Calculated properties

silver selenide [P1, No. 1]
functional: the learned potential PET-MAD, at its own relaxed structure and not DFT's
V$_{0}$ (MLIP-relaxed structure): 21.08 Å³ per atom
E$_{f}$ (MLIP energies, MLIP-relaxed geometries): -0.082 eV/atom
ΔE$_{MLIP}$ vs. competing phases (all phases MLIP-relaxed): 49 meV per atom
experiment: Ag2Se (P212121): volume = 19.80 Å³/atom (diffraction), formation enthalpy = -9 kcal/mol (298 K)

strontium lanthanum arsenide (Sr$_{3}$La$_{2}$As$_{4}$) [C2/m, No. 12]
functional: the learned potential PET-MAD, at its own relaxed structure and not DFT's
V$_{0}$ (MLIP-relaxed structure): 34.72 Å³ per atom
E$_{f}$ (MLIP energies, MLIP-relaxed geometries): -1.495 eV/atom
ΔE$_{MLIP}$ vs. competing phases (all phases MLIP-relaxed): 82 meV per atom

LuPd$_{2}$ intermetallic [P6$_{3}$/m, No. 176]
functional: the learned potential PET-MAD, at its own relaxed structure and not DFT's
V$_{0}$ (MLIP-relaxed structure): 18.22 Å³ per atom
E$_{f}$ (MLIP energies, MLIP-relaxed geometries): -0.800 eV/atom
ΔE$_{MLIP}$ vs. competing phases (all phases MLIP-relaxed): 173 meV per atom

platinum(III) oxide [Ia$\bar{3}$, No. 206]
functional: the learned potential PET-MAD, at its own relaxed structure and not DFT's
V$_{0}$ (MLIP-relaxed structure): 12.03 Å³ per atom
E$_{f}$ (MLIP energies, MLIP-relaxed geometries): -0.251 eV/atom
ΔE$_{MLIP}$ vs. competing phases (all phases MLIP-relaxed): 334 meV per atom

calcium copper oxide (CaCu$_{4}$O$_{3}$) [P$\bar{4}$m2, No. 115]
functional: the learned potential PET-MAD, at its own relaxed structure and not DFT's
V$_{0}$ (MLIP-relaxed structure): 20.75 Å³ per atom
E$_{f}$ (MLIP energies, MLIP-relaxed geometries): -0.769 eV/atom
ΔE$_{MLIP}$ vs. competing phases (all phases MLIP-relaxed): 425 meV per atom

niobium vanadium oxide (Nb$_{2}$VO$_{7}$) [P2$_{1}$/c, No. 14]
functional: the learned potential PET-OMATPES, at its own relaxed structure and not DFT's
V$_{0}$ (MLIP-relaxed structure): 11.56 Å³ per atom
E$_{f}$ (MLIP energies, MLIP-relaxed geometries): -2.652 eV/atom
ΔE$_{MLIP}$ vs. competing phases (all phases MLIP-relaxed): 17 meV per atom

Zn$_{2}$SbAs$_{3}$ [P2$_{1}$/c, No. 14]
functional: the learned potential PET-MAD, at its own relaxed structure and not DFT's
V$_{0}$ (MLIP-relaxed structure): 24.92 Å³ per atom
E$_{f}$ (MLIP energies, MLIP-relaxed geometries): -0.153 eV/atom
ΔE$_{MLIP}$ vs. competing phases (all phases MLIP-relaxed): 35 meV per atom

TiCo$_{5}$Bi intermetallic [P3, No. 143]
functional: the learned potential PET-OMATPES, at its own relaxed structure and not DFT's
V$_{0}$ (MLIP-relaxed structure): 13.98 Å³ per atom
E$_{f}$ (MLIP energies, MLIP-relaxed geometries): -0.007 eV/atom
ΔE$_{MLIP}$ vs. competing phases (all phases MLIP-relaxed): 115 meV per atom

strontium platinum nitride (SrPtN) [P6$_{3}$/mmc, No. 194]
functional: the learned potential PET-MAD, at its own relaxed structure and not DFT's
V$_{0}$ (MLIP-relaxed structure): 23.02 Å³ per atom
E$_{f}$ (MLIP energies, MLIP-relaxed geometries): -0.686 eV/atom
ΔE$_{MLIP}$ vs. competing phases (all phases MLIP-relaxed): 103 meV per atom

bismuth scandium oxide (BiSc$_{2}$O$_{5}$) [Amm2, No. 38]
functional: the learned potential PET-MAD, at its own relaxed structure and not DFT's
V$_{0}$ (MLIP-relaxed structure): 14.50 Å³ per atom
E$_{f}$ (MLIP energies, MLIP-relaxed geometries): -2.764 eV/atom
ΔE$_{MLIP}$ vs. competing phases (all phases MLIP-relaxed): 71 meV per atom

yttrium gallium oxide (YGaO$_{3}$) [R$\bar{3}$m, No. 166]
functional: the learned potential PET-MAD, at its own relaxed structure and not DFT's
V$_{0}$ (MLIP-relaxed structure): 12.88 Å³ per atom
E$_{f}$ (MLIP energies, MLIP-relaxed geometries): -2.899 eV/atom
ΔE$_{MLIP}$ vs. competing phases (all phases MLIP-relaxed): 146 meV per atom

scandium germanide (Sc$_{6}$Ge) [P2$_{1}$, No. 4]
functional: the learned potential PET-MAD, at its own relaxed structure and not DFT's
V$_{0}$ (MLIP-relaxed structure): 23.14 Å³ per atom
E$_{f}$ (MLIP energies, MLIP-relaxed geometries): -0.288 eV/atom
ΔE$_{MLIP}$ vs. competing phases (all phases MLIP-relaxed): 70 meV per atom

InO [I4/mmm]
functional: the learned potential PET-MAD, at its own relaxed structure and not DFT's
V$_{0}$ (MLIP-relaxed structure): 18.42 Å³ per atom
E$_{f}$ (MLIP energies, MLIP-relaxed geometries): -1.498 eV/atom
ΔE$_{MLIP}$ vs. competing phases (all phases MLIP-relaxed): 48 meV per atom

selenium [P$\bar{3}$m1, No. 164]
functional: the learned potential PET-MAD, at its own relaxed structure and not DFT's
V$_{0}$ (MLIP-relaxed structure): 25.47 Å³ per atom
E$_{f}$ (MLIP energies, MLIP-relaxed geometries): 0.240 eV/atom
ΔE$_{MLIP}$ vs. competing phases (all phases MLIP-relaxed): 244 meV per atom
experiment: Se (P21/c): volume = 29.25 Å³/atom (150 K, diffraction); Se (amorphous): formation enthalpy = 1.2 kcal/mol (298 K, glassy)

barium nitride (BaN$_{4}$) [P2$_{1}$/m, No. 11]
functional: the learned potential PET-MAD, at its own relaxed structure and not DFT's
V$_{0}$ (MLIP-relaxed structure): 16.38 Å³ per atom
E$_{f}$ (MLIP energies, MLIP-relaxed geometries): -0.390 eV/atom
ΔE$_{MLIP}$ vs. competing phases (all phases MLIP-relaxed): 22 meV per atom

Si$_{4}$Se$_{9}$ [P1, No. 1]
functional: the learned potential PET-MAD, at its own relaxed structure and not DFT's
V$_{0}$ (MLIP-relaxed structure): 28.23 Å³ per atom
E$_{f}$ (MLIP energies, MLIP-relaxed geometries): -0.408 eV/atom
ΔE$_{MLIP}$ vs. competing phases (all phases MLIP-relaxed): 85 meV per atom